Computed values

We ran HSE06 on monoclinic WPtS₄ (C2/m) (3 GPa) and found that its computed lowest direct bandgap is 0.899 eV.

We ran PET-OMat-S (machine-learned potential) on tetragonal SrTiO₃ (I4/mcm) (+2% uniaxial deformation along [001]) and found that its strain energy per atom is 3.399 meV/atom and its tension-positive uniaxial stress is 4.398 GPa.

When Pt3Fe (C2/m) is calculated with SevenNet-0 (machine-learned potential), the mean atomic volume is 14.6 Å^3/atom. As measured, Pt3Fe (Pm-3m) has a volume of 14.42 Å³/atom (diffraction).

When tetragonal HfTiZr₂O₈ (I-42m) (+1.5% (001) biaxial strain) is calculated with PBEsol+U, the mean atomic volume is 11.1 Å^3/atom.

We ran PBE on TiN (keeping the ZrN lattice) and found that its DOS near E_F (about ±0.2 eV) is 0.584 states/eV per atom and its mean Fermi velocity ⟨v_F⟩ is 5.482 10⁵ m/s.

We ran B3LYP on Cd2SeTe (R3m) and found that its computed E_g is 1.23 eV.

We ran HSE06@PBE on orthorhombic SnSe₂ (Ibam) (+0.5% uniaxial deformation along [100]) (remark: doubtful: the k-points may have missed a band edge, or a crossing of bands) and found that its computed lowest direct bandgap is 2.367 eV. When unstrained SnSe2 (P-3m1) is measured, the smallest direct gap is 1.62 eV (optical measurement).

When WSi3O8 (C2) is calculated with PBEsol (remark: doubtful: a missing or small moment may come from starting with too little spin, or none), the computed lowest direct bandgap is 1.379 eV.

We ran PBE on rhombohedral Hf₃N₂ (R3m) (-0.8% (10-10) biaxial strain) and found that its mean atomic volume is 13.8 Å^3/atom.

When hexagonal Hf₃Ti₂Ga₃ (P6₃/mcm) (+1.6% (0001) biaxial strain) is calculated with PBE (remark: doubtful), the DOS near E_F (about ±0.4 eV) is 0.927 states/eV per atom.

We ran WC on orthorhombic RhCu (Cmmm) and found that its DOS near E_F (about ±0.2 eV) is 1.260 states/eV per atom and its mean Fermi velocity ⟨v_F⟩ is 3.484 10⁵ m/s.

When rhombohedral PbCdSSe (R3m) (+3% (0001) biaxial strain) is calculated with r²SCAN+rVV10, the harmonic mean of the directional hole effective masses is 0.567 mₑ, the strain energy per atom is 13.46 meV/atom and the average in-plane normal stress (+ tensile, − compressive) is 2.952 GPa.

When tetragonal SrCu₂S₂ (I4/mmm) is calculated with PBEsol, the Debye temperature (elastic) is 307.7 K.

We ran optB88-vdW on TaMoSTe3 (P3m1) (-2.4% uniaxial strain along [1-100]) and found that its DOS near E_F (about ±0.2 eV) is 0.587 states/eV per atom, its strain energy per atom is 5.649 meV/atom and its tension-positive uniaxial stress is -2.943 GPa.

When trigonal Ga₂AlP₂As (P3m1) (-3.6% (0001) biaxial strain) is calculated with PBEsol+D3(BJ), the computed lowest direct bandgap is 1.367 eV.

We ran rev-vdW-DF2 on WMo3Te8 (P-6m2) (-1.2% biaxial strain in the (0001) plane) and found that its strain energy per atom is 3.665 meV/atom and its average in-plane normal stress (+ tensile, − compressive) is -1.897 GPa.

We ran LDA on wurtzite ZnTe and found that its polycrystalline shear modulus in the Voigt-Reuss-Hill approximation is 25.78 GPa, its VRH Young's modulus is 66.89 GPa, its c11 is 91.95 GPa, its c12 is 40.64 GPa and its c13 is 30.24 GPa. Experimentally, ZnTe (F-43m) has a shear modulus of 23 GPa (polycrystal, 298 K) and a Young's modulus of 61.1 GPa.

When monoclinic ScAlN₂ (Cm) (keeping the InAlN₂ lattice) is calculated with PBEsol (remark: without LO-TO splitting), the highest phonon wavenumber at q = 0 (without LO–TO splitting) is 647 1/cm.

When a free-standing 2D crystal of GaSe (uniaxial Δa/a_0 = +1.5%, with a the shortest lattice vector) is calculated with GLLB-SC, the computed lowest direct bandgap is 3.118 eV.

We ran rSCAN on hexagonal BaAu₅ (P6/mmm) and found that its mean atomic volume is 22.4 Å^3/atom. In the lab, it shows a volume of 21.23 Å³/atom (diffraction).

We ran PBEsol on trigonal NiAg₂In (P3m1) and found that its cell parameter a is 2.966 Å, its c-axis lattice parameter is 8.628 Å, its mass per unit volume is 9.830 g/cm3, its ⟨d_NN⟩ is 2.673 Å, its shortest Ag nearest-neighbour distance is 2.638 Å and its longest Ag bond length in the first coordination shell is 2.966 Å.

We ran PBEsol on orthorhombic Ca₃Mn₂O₇ (Cmcm) (-2.4% (001) biaxial strain) and found that its cell parameter a is 18.50 Å, its unit cell dimension b is 5.195 Å, its c-axis lattice parameter is 5.309 Å, its mass per unit volume is 4.455 g/cm3, its ⟨d_NN⟩ is 1.950 Å and its shortest Mn nearest-neighbour distance is 1.843 Å. When Ca3Mn2O7 (Cmcm) is measured, a = 19.37, b = 5.27, c = 5.27 Å (diffraction, on the paper's own axes).

We ran LDA on Pb5Ge3O8 (Cm) (at 1 GPa) and found that its electron effective mass is 0.48 mₑ.

When orthorhombic PtCu (Cmmm) is calculated with PW91, the formation energy per atom is -0.10 eV/atom.

When tetragonal ScAsO₄ (I-4) is calculated with PBEsol, the mean atomic volume is 22.4 Å^3/atom.

We ran PBE on inverse spinel MgGa₂O₄ (Imma) (under uniaxial strain of +2.25% in the [001] direction, other dimensions fixed) (remark: doubtful: the differences between the cells may be largely numerical noise or rounding) and found that its electron effective mass is 0.25 mₑ.

When tetragonal CsPbI₃ (P4/mbm) is calculated with PBEsol, the electron effective mass is 0.19 mₑ.

We ran PBEsol on orthorhombic AuCu₃Sn₄ (Pmma) and found that its computed E_g is 0.00 eV.

We ran optB88-vdW on cubic Li (Fm-3m) and found that its mean atomic volume is 19.7 Å^3/atom. Experimentally, it has a volume of 21.35 Å³/atom (diffraction).

We ran AM05 on CrVO4 (Pmn21) (on the lattice of CrNbO4) (remark: doubtful: the average over energy may be far from the value at the Fermi level itself, and can even change the other way) and found that its near-E_F spin polarization is 95.82 %.

We ran PBEsol on MgO (+3% (111) biaxial strain) and found that its strain energy per atom is 18.77 meV/atom and its average in-plane normal stress (+ tensile, − compressive) is 10.51 GPa.

When tetragonal HfGeO₄ (P-4m2) is calculated with PBE0@PBE, the computed E_g is 3.08 eV.